BaNiO3 (P63mc): calculated and measured properties

### Lattice constant a
| source | value | notes |
|---|---|---|
| PBEsol | 5.587 Å | calculated |
| measured | 5.631 Å | diffraction |

### Volume
| source | value | notes |
|---|---|---|
| PBEsol | 12.95 Å³/atom | calculated |
| MACE-MPA-0 (machine-learned potential) | 13.67 Å³/atom | calculated |
| PBE | 13.68 Å³/atom | calculated |
| mBEEF | 13.52 Å³/atom | calculated |
| PBEsol+U | 12.96 Å³/atom | calculated |
| BEEF-vdW | 13.87 Å³/atom | calculated |
| PET-OMat-S (machine-learned potential) | 13.62 Å³/atom | calculated |
| measured | 13.20 Å³/atom | diffraction |

### Lattice constant c
| source | value | notes |
|---|---|---|
| PBEsol | 4.791 Å | calculated |
| measured | 4.83 Å | - |
| measured | 4.832 Å | BaNiO3 type, hexagonal |